MACE-MPA-0 (machine-learned potential) gives CaSiTeO6 [#188] (remark: without LO-TO splitting) a top optical phonon of 754 cm-1.
PBEsol predicts that Cd2Zr3O8 [#12] (-2.4% uniaxial strain along [001]) (remark: without LO-TO splitting) has a top optical phonon of 652 cm-1.
PET-OMat-S (machine-learned potential) predicts that hexagonal molybdenum monophosphide (-2% biaxial strain in the (11-20) plane) (remark: without LO-TO splitting) has a top optical phonon of 420 cm-1. Experimentally, unstrained MoP (P-6m2) has a highest zone-centre phonon of 409 cm⁻¹ (single crystal, Raman at room temperature).
PBEsol predicts that β1-Cu3Al (+1.5% uniaxial strain along [111], other dimensions held) (remark: without LO-TO splitting) has a top optical phonon of 296 cm-1.
HSE12s predicts that BaAu3Si [#160] (remark: without LO-TO splitting) has a top optical phonon of 300 cm-1.
HSE06 gives PbSi3CGe3 [#25] (remark: without LO-TO splitting) a top optical phonon of 763 cm-1.
r²SCAN gives CsMgSbBr6 [#149] (remark: without LO-TO splitting) a top optical phonon of 245 cm-1.
PET-OMAD-S (machine-learned potential) predicts that InAuSb2 [#65] (remark: without LO-TO splitting) has a top optical phonon of 153 cm-1.